First-principles data

alpha-quartz GeO2 (space group P3121), uniaxial strain ε = +0.8% along [1-100] by GGA-PBEsol => static permittivity 6.4; vs experiment: unstrained GeO2 (P42/mnm): static permittivity 14.5 (single crystal, in the basal plane, infrared reflectance)
GaAl3O6 (space group Pc), uniaxial strain ε = -1% along [010] by GGA-PBEsol => static permittivity 13.5
MgTlBiCl6 (space group P312) by GGA-PBEsol => static permittivity 10.6
SrBeSbH (space group P3m1) by r²SCAN => static permittivity 13.2
KIrTe2 (space group P63/mmc) by GGA-PBEsol (remark: doubtful) => static permittivity 15.5
GaAl3Mg4As4O4 (space group P1) by r²SCAN => static permittivity 11.5
AgK4Cl5 (space group R-3m) by r²SCAN => static permittivity 5.9
Sc4GeO8 (space group C2/m) by r²SCAN => static permittivity 14.9
AcSCl (space group F-43m), +0.5% biaxial strain parallel to (111) by r²SCAN => static permittivity 12.0
MoHgO4 (space group C2/c), uniaxial strain ε = +1.6% along [100] by r²SCAN => static permittivity 12.3
Mg2SrO3 (space group Immm) by GGA-PBEsol => static permittivity 16.8
Li5CuO4 (space group C2/m) by r²SCAN+D3(BJ) => static permittivity 7.8
Na4K3RbS4 (space group I4mm) by GGA-PBEsol => static permittivity 9.1
CsCP (space group R3m) by GGA-PBEsol => static permittivity 4.9
KNa2VSe4 (space group I-42m) by GGA-PBEsol (remark: doubtful) => static permittivity 12.3
InNaRb2F6 (space group I4/m) by r²SCAN (remark: doubtful) => static permittivity 7.4